First-principles data

Task: estimate the r2SCAN-L result for Ti4GePN2 in P-6m2, no. 187 (same cell size and shape as V4GePN2).
Answer: D(E) averaged from about 0.2 eV below to about 0.2 eV above EF 0.443 states/eV per atom

Task: estimate the GGA-PBEsol result for InGa3N4 in R3m.
Answer: formation energy per atom -0.4 eV/atom

Task: estimate the EAM (force field) result for ZrTiPt in P4/nmm, no. 129 (remark: without LO-TO splitting).
Answer: highest phonon wavenumber at q = 0 (without LO–TO splitting) 238 cm⁻¹

Q: What does PET-OMat-S (machine-learned potential) give for HfZr2N in C2, no. 5?
A: The transverse wave speed cT in a polycrystalline solid is 2.827 km s⁻¹ and the elastic Debye temperature θD is 358.2 K.

Task: estimate the PET-OMat-S (machine-learned potential) result for TiRu2RhAl2 in Cmmm, no. 65.
Answer: G_Hill 102.7 GPa, isotropic Young's modulus in the Voigt–Reuss–Hill (VRH) scheme 263.4 GPa, polycrystalline Poisson's ratio ν (Hill average) 0.282, aggregate compressional wave velocity VP 6.467 km s⁻¹, transverse wave speed cT in a polycrystalline solid 3.563 km s⁻¹ and elastic Debye temperature θD 491.5 K

Task: estimate the GGA-PBEsol result for Pt3Ni3Ge2Si in P-62m, no. 189 (remark: without LO-TO splitting).
Answer: highest phonon wavenumber at q = 0 (without LO–TO splitting) 389 cm⁻¹

Q: What does WC give for L12 Pt3Ag in Pm-3m, no. 221 ((001) biaxial strain, ε = +1.6%)?
A: The D(E) averaged from about 0.2 eV below to about 0.2 eV above EF is 0.944 states/eV per atom and the ⟨vF⟩ is 4.133 10⁵ m/s.

Q: What does r2SCAN+SOC give for Mg6Ag2Pd in P-3m1?
A: The formation energy per atom is -0.2 eV/atom.

Task: estimate the r2SCAN+rVV10 result for InAu2Sb in R-3m, no. 166.
Answer: volume 23 Å3/atom

Q: What does r²SCAN give for CaRhSi in P4/nmm, no. 129?
A: The lowest zone-center optical phonon frequency (negative if imaginary) is 162.6 cm⁻¹.

Q: What does PET-MAD-S 1.6 (machine-learned potential) give for ordered Nb0.5Ta0.5Mo2 in P3m1, no. 156 (remark: without LO-TO splitting)?
A: The highest phonon wavenumber at q = 0 (without LO–TO splitting) is 207 cm⁻¹.

Task: estimate the SCAN result for ordered Mg0.6Zn0.4 in P-3m1, no. 164.
Answer: volume 19 Å3/atom

Task: estimate the PBEsol+SOC result for Ba2CuNiO4 in C2/m (-3% biaxial strain in the (001) plane, other dimensions held).
Answer: net magnetization 0.1 μB per atom

As measured, unstrained Pt (Fm-3m) has a resistivity of 10 μΩ cm (bulk).
Q: What does GGA-PBEsol give for Pt in Fm-3m (+2% uniaxial strain along [111])?
A: The room-temperature resistivity is 8 micro-ohm cm.

Task: estimate the GGA-PBEsol result for BaSi6N8O in Imm2, no. 44 ((001) biaxial strain, ε = -3.6%).
Answer: E_strain 41.55 meV atom⁻¹ and ⟨σ∥⟩ (tension positive) -15.95 GPa

Measurements on PtB (P63/mmc) find a volume of 9.91 Å³/atom (diffraction).
Task: estimate the r²SCAN result for PtB in Cmcm, no. 63.
Answer: volume 11 Å3/atom